{"formula": "Al2InGaO6", "sg": "P-3m1", "case": "+2.25% uniaxial strain along [0001]", "xc": "CHGNet 0.3.0 (machine-learned potential)", "volume [Å³ per atom]": 11}
{"formula": "YSc", "sg": "P6̄m2", "case": "+1.2% biaxial strain in the (0001) plane", "xc": "SCAN", "volume [Å³ per atom]": 29}
{"formula": "ZnSiO3", "sg": "R32", "xc": "r2SCAN", "volume [Å³ per atom]": 9, "experimental value": "ZnSiO3 (C2/c): volume 11.05 Å³/atom (diffraction)"}
{"formula": "Si", "xc": "AM05", "volume [Å³ per atom]": 20, "experimental value": "volume 20.02 Å³/atom (diffraction)"}
{"formula": "NiSi", "sg": "Pmmn", "case": "+2.4% uniaxial strain along [010]", "xc": "PET-OMat-S (machine-learned potential)", "volume [Å³ per atom]": 12, "experimental value": "unstrained NiSi (Pnma): volume 12.10 Å³/atom (diffraction)"}
{"formula": "Ga₂AlN₃", "sg": "I4̄m2", "xc": "PBE", "volume [Å³ per atom]": 11}
{"formula": "LiBiPb₂O₆", "sg": "R3", "case": "-1% biaxial strain in the (0001) plane", "xc": "PET-MAD-S 1.6 (machine-learned potential)", "volume [Å³ per atom]": 14}
{"formula": "Ge₃Si", "sg": "P6̄m2", "xc": "LDA", "volume [Å³ per atom]": 21}
{"formula": "WMoO₆", "sg": "Pmm2", "case": "+2% biaxial strain in the (010) plane", "xc": "PET-OMat-S (machine-learned potential)", "volume [Å³ per atom]": 15}
{"formula": "RuPtInSb", "sg": "Cm", "case": "+2.4% biaxial strain in the (001) plane", "xc": "SevenNet-l3i5 (machine-learned potential)", "volume [Å³ per atom]": 20}
{"formula": "matlockite PbFCl", "case": "at 4 GPa", "xc": "PET-OMAD-S (machine-learned potential)", "volume [Å³ per atom]": 19, "experimental value": "PbFCl (P4/nmm) at ambient pressure: volume 20.31 Å³/atom (diffraction)"}
{"formula": "K₂NiCl₄", "sg": "P4/mmm", "xc": "r2SCAN", "volume [Å³ per atom]": 29}
{"formula": "wurtzite MnN", "case": "-1% biaxial strain in the (0001) plane", "xc": "PBEsol", "volume [Å³ per atom]": 9}
{"formula": "IrPt", "sg": "C2/m", "case": "at 4 GPa", "xc": "PBE", "volume [Å³ per atom]": 15}
{"formula": "InAl5Sb6", "sg": "P3m1", "xc": "PET-OMAD-S+D3(BJ) (machine-learned potential)", "volume [Å³ per atom]": 29}
{"formula": "SnGeSeTe", "sg": "P4mm", "xc": "PBE", "volume [Å³ per atom]": 29}